Q: What does DFT-r2SCAN give for ordered Rb₀.₅K₀.₅CaWReO₈ [P2, monoclinic]?
A: The volume per atom is 14.8 Å³ per atom.

Q: What does Boltzmann equation in r2SCAN+rVV10 give for CsLa₂Ag₃Te₅ [Cmcm, orthorhombic] (temperature: 300)?
A: The average κ_L at 300 K (BTE, r2SCAN) is 0.77 W m⁻¹ K⁻¹, the lowest principal lattice thermal conductivity at 300 K from the phonon Boltzmann equation with r2SCAN force constants is 0.58 W m⁻¹ K⁻¹, the r2SCAN Boltzmann-transport lattice thermal conductivity anisotropy (highest/lowest direction) at 300 K is 1.82, the mode-averaged phonon linewidth normalized by frequency at 300 K in r2SCAN with van der Waals corrections is 5.1 % and the coherence fraction κ_C/(κ_P + κ_C) at 300 K in vdW-corrected r2SCAN is 21 %.

Task: estimate the DFT-PBEsol result for ThCr2Si2-type PrIr₂Si₂.
Answer: Hubbard-I promotion energy of an f electron into empty conduction states 3.4 eV

Q: What does DFT-r2SCAN give for YAs [P63/mmc]?
A: The magnetic moment is 0.00 μB/atom.

Task: estimate the r2SCAN+rVV10 result for LaAcO2Te [I4mm].
Answer: crystallographic density D_x 7.52 g/cm^3, decomposition energy (negative if stable) 6 meV atom⁻¹ and atomization energy per atom 6.58 eV atom⁻¹

Q: What does DFT-HSE06 give for Tl₄CdNb₂O₈ [C2/m, monoclinic]?
A: The theoretical direct gap E_g^dir is 3.19 eV, the theoretical SOC-corrected band gap is 3.13 eV, the crystallographic density D_x is 6.24 g/cm^3 and the decomposition energy (negative if stable) is 24 meV atom⁻¹.

Q: What does a photodiode's simulation (drift-diffusion, with HSE06's gap and AMSET on r2SCAN's bands) give for cubic BAs (wavelength: 266, thickness: 1000, diameter: 30, bias: 2, gap: HSE06, bands: semilocal)?
A: The photodiode 3 dB bandwidth is 43.47 GHz, the QE at 266 nm is 100 %, the bandwidth-efficiency product is 43.47 GHz and the saturation current density J_sat is 5200.9 A/cm².

Q: What does r2SCAN+U give for Lu₂Bi₂Ti₃O₁₂ [P2₁/c, monoclinic]?
A: The enthalpy of formation is -3.01 eV atom⁻¹.

Q: What does r2SCAN+rVV10 give for Ba₂PN₃ [Cmce, orthorhombic]?
A: The crystallographic density D_x is 5.83 g/cm^3, the decomposition energy (negative if stable) is 37 meV atom⁻¹ and the atomization energy per atom is 4.88 eV atom⁻¹.

Q: What does r2SCAN+U give for Li₆Mg₃CrGe₂O₁₂ [Pm, monoclinic]?
A: The crystallographic density D_x is 3.24 g/cm^3 and the decomposition energy (negative if stable) is 27 meV atom⁻¹.

Task: estimate the DFT-r2SCAN result for Na₅Cd₁₂In₁₂ [I4̄3m, cubic].
Answer: ω_p,mid/ω_p,max (principal values) 1, integrated solar absorptance A_sol of an optically flat surface 18 %, light transmittance τ_v of a layer of thickness 10 nm under daylight illumination 16 %, Q_LSP (−ε′/ε″) at 250 nm 3.39, reflectance (250 nm) 81 % and difference in reflectivity between polarization directions at a wavelength of 250 nm 0 points

Task: estimate the r2SCAN+rVV10 result for ordered Mg₀.₅Cd₀.₅HfN₂ [R3m, rhombohedral].
Answer: theoretical VBM–CBM gap 1.59 eV

Q: What does DFT-r2SCAN give for Ho2HfO2N2 [Pbam]?
A: The elastic shear modulus is 93 GPa and the Young's modulus is 239 GPa.

Q: What does TASK give for LaAgOTe [P4/nmm, tetragonal]?
A: The excess of the minimum direct energy gap over E_g (DFT, TASK functional) is 0.09 eV.

Task: estimate the DFT-HSE06 result for Ge₂Br [P3̄m1, trigonal].
Answer: theoretical direct gap E_g^dir 0.72 eV and theoretical SOC-corrected band gap 0.59 eV

Q: What does DFT-r2SCAN give for ZnGeTeO6 [P42nm]?
A: The high-frequency dielectric constant ε_∞ (r2SCAN) is 4.29.

Q: What does AMSET without the carriers' screening of phonons (r2SCAN's bands fitted to HSE06's, with spin-orbit coupling) give for KPb4LaSe6 [I41/amd] (temperature: 600, bands: hse06, carriers: holes, doping: 19)?
A: The S (AMSET, p = 10¹⁹ cm⁻³, T = 600 K) is 332 uV/K, the p-type PF_max (AMSET, 600 K) is 9.2 μW/(cm K²), the p-type PF_max (AMSET, best axis, 600 K) is 13.7 μW/(cm K²), the AMSET peak σS² along the most favorable axis divided by σS² along the least favorable axis at equal p-type doping and 600 K is 77.0 and the peak p-type ZT at 600 K with an assumed lattice thermal conductivity is 0.41.

Task: estimate the optB86b-vdW result for half-Heusler ScPdSb.
Answer: volume per atom 21.1 Å³ per atom

Q: What does DFT-r2SCAN give for the (111) surface of LiZn2Ge [Fm-3m]?
A: The γ_surf is 0.48 J m⁻².

Task: estimate the DFT-r2SCAN result for Y₂Th₂N₃ [R3̄m, rhombohedral].
Answer: magnetic moment 0.00 μB/atom

Q: What does r2SCAN's bands fitted to HSE06's (with spin-orbit coupling) give for scheelite-type PbMoO₄ (temperature: 900, bands: hse06, carriers: electrons, doping: 19)?
A: The band gap used in the calculation (HSE06 with spin-orbit coupling) is 3.59 eV.

Task: estimate the DFT-PBEsol result for Au₃Cd₂In [P3̄m1, trigonal].
Answer: crystallographic density D_x 13.82 g/cm^3, decomposition energy (negative if stable) 42 meV atom⁻¹ and D(E_F) 0.26 per eV per atom

Q: What does Boltzmann equation in r2SCAN+U give for Zn3MnO4 [I-42m] (temperature: 300)?
A: The average frequency-normalised phonon broadening at 300 K from r2SCAN+U Boltzmann transport calculations is 0.81 % and the coherence fraction κ_C/κ_L at 300 K (r2SCAN+U, BTE) is 1.25 %.

Q: What does Boltzmann equation in the hybrid HSE06 give for Ag2BeSiO4 [Pc] (temperature: 300)?
A: The directionally averaged HSE06 κ_L at 300 K is 2.61 W m⁻¹ K⁻¹, the smallest eigenvalue of κ_lat (HSE06, phonon BTE, T = 300 K) is 2.43 W m⁻¹ K⁻¹, the κ_ph anisotropy ratio (max/min, 300 K, HSE06-BTE) is 1.12, the mean fractional phonon linewidth ⟨Γ/ω⟩ at T = 300 K from HSE06 is 3.9 % and the off-diagonal fraction κ_OD/κ_L at 300 K from phonon Boltzmann transport at the HSE06 level is 19.78 %.

In the lab, GeTe (Fm-3m) shows a volume of 27.16 Å³/atom (diffraction).
Q: What does r2SCAN+rVV10 give for γ-GeTe [Pnma, orthorhombic]?
A: The volume per atom is 26.7 Å³ per atom.

Task: estimate the PBE0 result for RaLuAcTiO₆ [F4̄3m, cubic].
Answer: magnetic moment 0.00 μB/atom

Task: estimate the r2SCAN+U result for the KCuO₂ (101̄) surface [C2/m, monoclinic] (remark: perhaps lowered by a distortion).
Answer: γ_surf 0.29 J m⁻²

Q: What does r2SCAN+rVV10 give for Sc₂SnSe₄ [Cmcm, orthorhombic]?
A: The theoretical VBM–CBM gap is 0.63 eV.

Q: What does DFT-r2SCAN give for GaBO3 [Cmcm]?
A: The crystallographic density D_x is 4.75 g/cm^3, the decomposition energy (negative if stable) is 55 meV atom⁻¹ and the atomization energy per atom is 5.80 eV atom⁻¹.

Q: What does DFT-r2SCAN give for Ca₄Pd [I4/mmm, tetragonal]?
A: The ω_p,mid/ω_p,max (principal values) is 1, the integrated solar absorptance A_sol of an optically flat surface is 31 %, the light transmittance τ_v of a layer of thickness 10 nm under daylight illumination is 59 %, the Q_LSP (−ε′/ε″) at 633 nm is 1.61, the reflectance (633 nm) is 74 % and the difference in reflectivity between polarization directions at a wavelength of 633 nm is 2 points.

Task: estimate the a switching path (energies and Berry phases in r2SCAN) result for SrTi2SnO6 [I4mm].
Answer: ideal polarisation reversal field 8.2 MV/cm

Task: estimate the DFT-r2SCAN result for MnZn₃ [P6₃/mmc, hexagonal].
Answer: crystallographic density D_x 7.46 g/cm^3, decomposition energy (negative if stable) -17 meV atom⁻¹, atomization energy per atom 2.01 eV atom⁻¹ and D(E_F) 0.39 per eV per atom